Calculated properties

1. Ag1 F2 Li1 (space group P6$_3$/mmc): DFT (PBEsol) theoretical bandgap 1.63 eV
2. Al2 As3 In2 Sb1 (space group Pm): DFT (PBEsol) crystal density 4.889 g/cm³, average nearest-neighbor distance 2.536 Å, cell parameter a 6.906 Å, unit-cell edge length b 4.215 Å, c lattice constant 7.353 Å, β (conventional cell) 90.28 °
3. Ag1 Se1 (space group F$\bar{4}$3m), neutral Ag on the Se site (Ag$_{Se}$), 32-atom cell: DFT (PBE) average displacement of first-nearest-neighbor atoms away from the defect site 0.354 Å, maximum change in position of a host atom 0.354 Å
4. In1 Ni2 Sb1(100) slab (space group Pmn2$_1$), 7.6 Å film: AM05 surface energy 1.31 J/m²
5. Al2 Cu3(100) slab (space group C2/m), 7.1 Å film: DFT (PBEsol) average nearest-neighbor distance 2.506 Å, slab thickness d between the centres of the outermost atoms 5.899 Å, minimum nearest-neighbour distance 2.495 Å
6. MgCdZn6O8 (space group Pm): HSE06+D3(BJ) (remark: doubtful: it includes the strain energy of another functional's geometry) ΔH$_{mix}$ relative to MgZn$_3$O$_4$ (Pm) and CdZn$_3$O$_4$ (Pm) 5.417 meV atom⁻¹
7. Al1 Cu2 I1 N2 (space group I$\bar{4}$m2): DFT (PBE) cell parameter a 3.820 Å, c lattice constant 11.33 Å, crystal density 6.207 g/cm³, average nearest-neighbor distance 2.157 Å, minimum nearest-neighbour distance 2.002 Å
8. ordered Sn$_{0.5}$Ge$_{0.5}$Te(11$\bar{2}$0) slab (space group C2/m), 8.6 Å film: HSE06 hybrid DFT ionization potential (IP) 4.59 eV
9. hexagonal CsMgCl$_3$(11$\bar{2}$0) slab (space group P6$_3$/mmc), 7.4 Å film: HSE06@PBE theoretical direct band gap 6.017 eV; vs measured: bulk CsMgCl3 (P63/mmc): band gap 8.5 eV
10. CdZn2Se3 (space group P3m1), Bi substituting for Se (next to 4 Zn), 1 in 12: DFT (PBE) (remark: doubtful: the moment doesn't fit the electron count, so bands are partly filled on this k-mesh) net μ$_{spin}$ per cell 0.556 μ_B, maximum site-projected spin moment 0.109 μ_B
11. Bi3 Sb3 Se4 Te5 (space group P1), neutral Te on the Se site (Te$_{Se}$) (next to 1 Bi and 2 Sb), 30-atom cell: HSE06 hybrid DFT theoretical largest eigenvalue gap in the neighborhood of the Fermi level 0.607 eV, theoretical E$_{gap}$ (HOMO-LUMO) 0.607 eV
12. ordered Hf$_{0.5}$Ti$_{0.5}$Si(010) slab (space group Pmc2$_1$), 15.4 Å film: DFT (PBE) work function φ 3.93 eV
13. alpha-KHF2 (space group I4/mcm), (100) surface, 13.7 Å film: r2SCAN meta-GGA slab thickness d between the centres of the outermost atoms 12.71 Å, minimum nearest-neighbour distance 1.066 Å
14. Se4 Ta1 Te4 W3 (space group P3m1), neutral Te on the Se site (Te$_{Se}$) (site 1 of 4), 36-atom cell, from the pure elements: r²SCAN+rVV10 formation enthalpy 0.63 eV
15. Al1 Ga2 Sb3(100) slab (space group Imm2), 6.5 Å film: TPSS ionization potential (IP) 4.72 eV
16. O4 Si1 Ti1(100) slab (space group Cmmm), 9.4 Å film: DFT (PBE) (remark: doubtful: it includes the strain energy of another functional's geometry) surface energy 0.73 J/m²